Computed values

Calculations on B2 TaRu (Pm-3m) with TPSS yield a cell volume per atom of 15.7 A^3/atom. When it is measured, the volume is 16.19 Å³/atom (diffraction).
Calculations on V2W2CN3 (Pmm2, orthorhombic) with MACE-MPA-0 (machine-learned potential) yield a wavenumber of the lowest-lying optical phonon at the Brillouin zone centre (negative if imaginary) of 99.67 1/cm.
With DFT (PBEsol), we obtain for ordered Ga0.875Al0.125Sb (Pmm2, orthorhombic) a cell volume per atom of 28.6 A^3/atom.
Calculations on Y5LuTa2O14 (C2/m, monoclinic) (with the lattice vectors of LaY5Ta2O14) with DFT (PBEsol) yield a mean distance to the closest neighbouring atom of 2.090 angstrom and a mean bond length between the Lu site and its 8 nearest neighbours of 2.477 angstrom.